Simulation summary

| formula | space group | system | theory | remark | result | measured |
|---|---|---|---|---|---|---|
| Hf2TiSiC4 | P3m1 | P3m1 order with 30% unlike pairs | GW (G0W0@HSE06) | - | calculated energy band gap 1.15 eV | - |
| Fe2Pd2Ni3 | C2/m | +1.6% biaxial strain in the (001) plane | PET-OMat-S (machine-learned potential) | - | strain energy E_s 2.272 meV/atom; average in-plane normal stress (+ tensile, − compressive) 0.672 GPa | - |
| Ga5FeU | #123 | +3% uniaxial deformation along [110], cell otherwise fixed | SevenNet-0 (machine-learned potential) | - | strain energy E_s 5.929 meV/atom; stress along the uniaxial loading direction (positive for tension) 3.541 GPa | - |
| SnGeSSe | #59 | - | DFT (PBEsol) | without LO-TO splitting | highest optical phonon frequency at Γ 181 cm^-1 | - |
| C5H6N2O4 | #2 | +3% (010) biaxial strain | rVV10 | - | strain energy E_s 1.027 meV/atom; average in-plane normal stress (+ tensile, − compressive) 0.537 GPa | - |
| AlB3N3P | #187 | - | r2SCAN+rVV10 | - | photon energy at which the absorption coefficient reaches 10 μm⁻¹ 2.594 eV; 589 nm reflectivity 22.77 %; refractive index n (λ = 589 nm) 2.823; imaginary refractive index (589 nm) 0.078; refractive index n (λ = 193 nm) 2.250; imaginary refractive index (193 nm) 1.412 | - |
| Zr2Si (dizirconium silicide) | #140 | [110] axis strained uniaxially by +1.2% | rVV10 | - | electronic DOS in a window of about ±0.2 eV centered on the Fermi energy 0.518 states/eV per atom | - |
| CdZnK2As2 | #115 | - | M11-L | - | average electron effective mass 0.16 m_0 | - |
| AlHg2CuSe4 | #121 | - | DFT (PBEsol) | - | atomic volume 24.9 A^3/atom | - |
| Co7Fe | #225 | - | WC | - | net magnetization 1.72 Bohr magnetons per atom | - |
| Au2Ag2Ga | C2/c | - | TASK | - | electronic DOS in a window of about ±0.2 eV centered on the Fermi energy 0.289 states/eV per atom | - |
| C18H14N2O2Te2 | #14 | - | optB88-vdW | doubtful: it includes the strain energy of another functional's geometry | formation energy per atom -0.04 eV/atom | - |
| Bi4CuPd3Sr2 | #115 | -2.4% uniaxial deformation along [100], cell otherwise fixed | r2SCAN meta-GGA | - | calculated energy band gap 0.00 eV | - |
| Zn4SnSe5 | #139 | - | OFR2 | - | electronic DOS in a window of about ±0.2 eV centered on the Fermi energy 0.195 states/eV per atom | - |
| SnZrSe2Te2 | #10 | - | DFT-LDA | - | B_0 36 GPa | - |
| Co8MoWNb2 | #156 | - | r2SCAN+rVV10 | doubtful: a missing or small moment may come from starting with too little spin, or none | electronic DOS in a window of about ±0.4 eV centered on the Fermi energy 1.431 states/eV per atom | - |
| BaHg2 | Imma | - | BEEF-vdW | doubtful | electronic DOS in a window of about ±0.4 eV centered on the Fermi energy 0.760 states/eV per atom | - |
| Pd2Ge3 | P63/mmc | - | PET-OMAD-S (machine-learned potential) | - | atomic volume 17.2 A^3/atom | - |
| TiPdGe | P-62m | +0.8% uniaxial strain along [0001] | r2SCAN+SOC | - | atomic volume 15.6 A^3/atom | unstrained TiPdGe (P-62m): volume = 15.52 Å³/atom (293 K, diffraction) |
| Ag2O3 (silver(III) oxide) | #43 | -1% (100) biaxial strain | r2SCAN meta-GGA | - | atomic volume 12.3 A^3/atom | unstrained Ag2O3 (Fdd2): volume = 12.36 Å³/atom (diffraction) |
| TiY3N | #221 | - | PET-OMat-S (machine-learned potential) | - | formation energy per atom -0.49 eV/atom | - |
| Hf4Pd4TlInSb2 | I-4 | - | PET-OMat-S+D3(BJ) (machine-learned potential) | - | B_0 131 GPa | - |
| FeMo3V4 | #123 | - | DFT (PBEsol) | - | formation energy per atom -0.12 eV/atom | - |
| Sc2O3 (scandium oxide) | #160 | - | rigid-ion Morse (force field) | - | energy per atom referenced to the C2/m structure 64.39 meV/atom | - |